{"compound": "CoSb2O6", "space_group": "P42/mnm", "system": "(100) surface, 9.3 Å film", "method": "PBEsol", "calculated band gap [eV]": 0.00, "measured": "bulk CoSb2O6 (P42/mnm): optical gap = 1.82 eV (powder, UV-visible spectroscopy)"}
{"compound": "ordered LaCl1.5I1.5", "space_group": "Amm2, No. 38", "system": "neutral V_La (8-fold site), supercell of 24 atoms", "method": "LDA", "mean outward shift of the defect site's first shell of neighbours [Å]": -0.042, "largest shift of a host atom [Å]": 1.540}
{"compound": "Ga3Al2As2Sb3", "space_group": "Cm", "system": "(010) surface, 4.2 Å film", "method": "PBEsol", "surface energy [J/m2]": 0.53}
{"compound": "zinc-blende AlP", "system": "(110) surface plane, 11.7 Å thick film", "method": "HSE06@PBE", "ionization potential [eV]": 6.20}